| crystal | space group | system | functional | remark | computed lowest direct band-gap energy E_dir [eV] | lab value |
|---|---|---|---|---|---|---|
| Au2InAlTe4 | I-4 | - | HSE12+SOC | - | 0.622 | - |
| tetragonal RbAgC₂ | P4/mmm, #123 | - | HSE | - | 3.876 | - |
| monoclinic Al₂Se₅ | C2/m, #12 | uniaxially strained by -3% along [010], zero transverse strain | DD-r2SCANH | doubtful: the step to a band edge, which was taken from another method's bands, may not hold here | 2.561 | - |
| Ag2In2SeSTe2 | P1 | - | DD-r2SCANH | - | 1.218 | - |
| GeAsSe | Pnna | - | HSE06+D3(BJ) | - | 2.497 | - |
| NaLiIn2Te4 | I-4 | +4.5% shear strain between [001] and [100] | HISS | - | 2.375 | - |
| tetragonal B₂NP | P-4m2, #115 | at a pressure of 6 GPa | DD-RSH-CAM | - | 2.178 | - |
| orthorhombic tridymite (silica) | C222₁, #20 | at a pressure of 1.5 GPa | HSE | - | 7.577 | SiO2 (P42/mnm) at ambient pressure: optical gap = 8.75 eV (single crystal, 290 K, optical absorption threshold) |